Computed values

Be2SnSiN4 (space group Ama2) by AM05 -> electron effective mass 0.36 mₑ
ScMn<sub>2</sub>Sb<sub>2</sub> (space group P-3m1, trigonal) by AM05 -> net magnetic moment μ 0.00 μB per atom
Sc<sub>2</sub>YN<sub>3</sub> (space group P-3m1, trigonal) by PET-OMat-S (machine-learned potential) -> bulk modulus B<sub>0</sub> 178 GPa
YCI, 2D sheet, +0.75% uniaxial strain along the shortest lattice vector by GGA-PBEsol -> D(E) averaged from about 0.2 eV below to about 0.2 eV above E<sub>F</sub> 0.275 states/eV per atom, ΔE vs. the undeformed cell 0.202 meV per atom, uniaxial stress (tension positive) 0.781 N/m
spinel ZnCr<sub>2</sub>S<sub>4</sub> (space group Fd-3m, cubic), ε_[001] = -0.5%, uniaxial by GGA-PBE (remark: without LO-TO splitting) -> highest-frequency Γ mode without LO–TO splitting 367 cm-1
AuPdSn2 (space group P-3m1) by GGA-PBEsol -> mean atomic volume 20.9 Å^3/atom
PbSnCl<sub>4</sub>, 2D sheet, +1% uniaxial strain along the shortest lattice vector by GGA-PBE -> electron affinity 4.36 eV
TiTaAl<sub>4</sub> (space group Imma, orthorhombic), +0.8% (100) biaxial strain by GGA-PBEsol -> lattice constant a 3.907 Å, length of lattice vector b 3.965 Å, cell parameter along the c axis 24.55 Å, ρ 5.881 g/cm³, ⟨d<sub>NN</sub>⟩ 2.716 Å, minimum first-shell distance around Ta 2.738 Å
Ta<sub>2</sub>O<sub>5</sub> (space group Cmmm, orthorhombic) by GGA-PBE -> hole effective mass m<sub>h</sub>* harmonically averaged over directions 2.232 mₑ
RbI<sub>3</sub> (space group I4/mmm, tetragonal) by DFT-LDA (remark: doubtful: it relaxed to a cell whose proportions differ from the given one's by over 8%) -> E<sub>f</sub> -1.06 eV atom⁻¹; vs experiment: RbI3 (Pnma): formation enthalpy = -346.4 kJ/mol (298.15 K, National Bureau of Standards evaluation of solid-state cell and decomposition-pressure data)
Cs3Rb (space group Fm-3m), +1% biaxial strain in the (111) plane by GGA-PBEsol -> mean atomic volume 103.2 Å^3/atom
ScInN<sub>2</sub> (space group P4/mmm, tetragonal) by HSE06 hybrid DFT -> calculated energy gap 1.66 eV